First-principles data

- LiMgNaS2 (space group P3m1): PBEsol electron effective mass m* 0.27 mₑ
- AlO3Y (space group Imma): AM05 direction-averaged optical dielectric constant 4.263, zero-frequency electronic refractive index (directional average) 2.065; vs expt.: AlO3Y (Pnma): refractive index 1.95; AlO3Y (orthorhombic distorted perovskite (Pbnm), Pnma): electronic permittivity 3.7 (single crystal, along c, 300 K, spectroscopic ellipsometry)
- CuLa2LiO2Se2 (space group P-4m2): PBEsol+D3(BJ) formation energy per atom -2.3 eV per atom
- Cl4F4K3Rb (space group Amm2): MS0 excess enthalpy over a mechanical mixture of I4/mmm RbClF and I4/mmm KClF 4.699 meV per atom
- MgSSeTe2Zn3 (space group Pmm2): PBEsol bulk modulus B 54 GPa
- Co2NbRu (space group P4/mmm), sheared by +3% between the [001] and [110] axes: SCAN+rVV10 electronic density of states near the Fermi level (within about 0.2 eV) 0.858 states/eV per atom, average v_F 3.615 10⁵ m/s, strain energy 6.375 meV per atom, shear stress component 5.538 GPa
- Ti6HfAl (space group P-6m2), -0.5% biaxial strain in the (0001) plane: mBEEF calculated bandgap energy 0.0 eV
- CdSe (space group Fm-3m): vdW-DF3-opt1 (remark: without LO-TO splitting) highest-frequency Γ mode without LO–TO splitting 98 1/cm; vs expt.: CdSe (wurtzite, P63mc): zone-centre TO phonon 169.1 cm⁻¹ (A1, Raman)
- MgSnHg2S4 (space group I-42m): PET-OMAD-S (machine-learned potential) (remark: without LO-TO splitting) highest-frequency Γ mode without LO–TO splitting 325 1/cm
- BaCdGa3 (space group I-4m2): r²SCAN+rVV10 electronic density of states near the Fermi level (within about 0.2 eV) 0.321 states/eV per atom
- GaSb (space group Pa-3): HSE06 electronic density of states near the Fermi level (within about 0.4 eV) 0.066 states/eV per atom
- ZrTi2VN4 (space group R3m): PBEsol atomic volume 10 Å³ per atom
- Be3N2 (space group P6_3/mmc): DD-RSH-CAM calculated bandgap energy 5.6 eV; vs expt.: Be3N2 (Ia-3): band gap 3.8 eV (film, ellipsometry)
- MgP2 (space group Pna2_1): DD-RSH-CAM calculated bandgap energy 2.2 eV
- AgInLa6Zn4 (space group I4/mmm), using the Y6InAgZn4 cell parameters: r²SCAN electronic density of states near the Fermi level (within about 0.4 eV) 0.803 states/eV per atom
- C40 CrSi2 (space group P6_222), -1.5% equibiaxial strain in (0001), other strain components zero: PET-OMat-S (machine-learned potential) strain energy 8.190 meV per atom, average in-plane stress (σ_xx + σ_yy)/2 (tensile > 0) -7.682 GPa